Calculated properties

When Zn3BeTeS3 (Amm2, orthorhombic) is calculated with HSE06 hybrid DFT, the calculated smallest direct gap is 2.476 eV and the median energy of the optical transitions is 7.098 eV.
We ran HSE06+D3 on auric chloride (P21/c, monoclinic) (at 1.5 GPa) and found that its calculated smallest direct gap is 2.551 eV.
When Cu2UP2O10 (C2/m, monoclinic) (+3% biaxial strain in the (010) plane, other dimensions held) is calculated with HSE03, the calculated smallest direct gap is 3.443 eV and the largest spin moment on one atom is 0.784 μB.
When Bi2OS2 (P4/nmm, tetragonal) (at 4 GPa) is calculated with DD-r²SCANH, the calculated smallest direct gap is 1.193 eV. When Bi2OS2 (P4/nmm) is measured, the optical gap is 0.99 eV (from a Tauc plot that assumes a direct transition, at an unstated temperature, by diffuse reflectance, on a powder).
When CdHg2Zn2S5 (R3m) is calculated with M06-HF, the calculated smallest direct gap is 6.006 eV.
When AlKSe2 (I-42d, tetragonal) (at 6 GPa) is calculated with DFT-LDA, the calculated smallest direct gap is 2.554 eV.
When Li4BaSb2 (R-3m, rhombohedral) is calculated with HSE06 hybrid DFT, the calculated smallest direct gap is 1.681 eV and the median energy of the optical transitions is 3.906 eV.
We ran HSE06 hybrid DFT on In2CaSiO6 (Cc, monoclinic) and found that its calculated smallest direct gap is 3.845 eV.
When Li2Ba2AsBi (P-6m2, hexagonal) is calculated with HSE06 hybrid DFT, the calculated smallest direct gap is 1.198 eV and the hole mass (harmonic mean over directions) is 0.248 m_e.
When Sn2AgCu3S4Se2 (P1, triclinic) is calculated with LC-ωPBE, the calculated smallest direct gap is 5.179 eV.
When double perovskite barium zinc tungstate is calculated with DD-RSH-CAM, the calculated smallest direct gap is 5.402 eV.
We ran r²SCAN+rVV10 on α-SnSe (Pnma) (+1.5% uniaxial strain along [001]) and found that its calculated smallest direct gap is 1.177 eV. Experimentally, unstrained SnSe (orthorhombic (GeS-type, Pnma)) has a smallest direct gap of 1.07 eV (single crystal, 20 K, photoreflectance).
When C16H6Cl2N4 (P21/c) (at 1 GPa) is calculated with HSE06+D3(BJ) (remark: doubtful: the cell may not be fully relaxed), the calculated smallest direct gap is 2.319 eV and the hole mass (harmonic mean over directions) is 2.834 m_e.
When Bi2ZnO4 (C2/m, monoclinic) is calculated with HSE06 hybrid DFT, the calculated smallest direct gap is 3.231 eV.
We ran DFT (PBEsol) on silver aluminum diselenide (P42/m, tetragonal) and found that its calculated smallest direct gap is 2.802 eV. Experimentally, AgAlSe2 (I-42d) has a band gap of 2.55 eV.
We ran HSE06+D3(BJ) on MoW2S2Se2Te2 (P3m1, trigonal) and found that its calculated smallest direct gap is 0.478 eV and its median energy of the optical transitions is 4.069 eV.
When Ta4Li3NaO12 (Im-3, cubic) is calculated with DD-r²SCANH, the calculated smallest direct gap is 5.084 eV.
We ran rVV10 on C2H9N4O4Sb (Cc, monoclinic) and found that its calculated smallest direct gap is 3.372 eV.
We ran DFT (PBEsol) on Sc2C3N6 (R-3c, rhombohedral) (at 5 GPa) and found that its calculated smallest direct gap is 3.238 eV.
We ran r²SCAN50 on γ-trigermanium tetranitride (-2.4% biaxial strain in the (110) plane, other dimensions held) and found that its calculated smallest direct gap is 6.536 eV and its median energy of the optical transitions is 13.14 eV.
We ran HSE06@PBE on GaIn5P6 (P3m1, trigonal) (+1% biaxial strain in the (0001) plane) and found that its calculated smallest direct gap is 1.071 eV.
When CaF2 (Fm-3m) is calculated with DD-r²SCANH, the calculated smallest direct gap is 12.97 eV. Experimentally, CaF2 (Fm-3m) has a smallest direct gap of 12.1 eV (far-UV reflectance).
We ran HSE06@PBE on wurtzite germanium carbide (-1.5% biaxial strain in the (0001) plane) and found that its calculated smallest direct gap is 4.453 eV.
We ran HSE06 hybrid DFT on LaAgSe2 (R-3m, rhombohedral) and found that its calculated smallest direct gap is 2.892 eV.
When K3SeO4F (I4/mcm, tetragonal) (+2.25% shear strain between [100] and [001]) is calculated with PBE0@PBE, the calculated smallest direct gap is 7.072 eV.
We ran LC-ωPBE on Ca2Ti2SnO8 (C2/m) and found that its calculated smallest direct gap is 10.51 eV.
When Sr2ZnPAs (Cmc21) is calculated with PBEsol+D3, the calculated smallest direct gap is 0.523 eV.
When Zn3Cd4MgTe8 (P3m1, trigonal) is calculated with GW (G0W0 from PBE), the calculated smallest direct gap is 1.563 eV.
We ran TASK on Al2InAg3Se6 (I-4, tetragonal) (at 2 GPa) and found that its calculated smallest direct gap is 2.080 eV.
We ran r2SCAN meta-GGA on Hg4BeSe5 (I-4, tetragonal) (+1.6% biaxial strain in the (100) plane) (remark: doubtful: the gap is so narrow that the bands may be crossed or inverted) and found that its calculated smallest direct gap is 0.083 eV.
We ran r²SCANh on C14H14Cl2N2OZn (P-1) (at 1 GPa) and found that its calculated smallest direct gap is 2.518 eV.
We ran HSEsol on AlGa4BP4Sb2 (Cm, monoclinic) (on the lattice of Ga4AlBAs4Sb2) and found that its calculated smallest direct gap is 1.121 eV and its hole mass (harmonic mean over directions) is 0.171 m_e.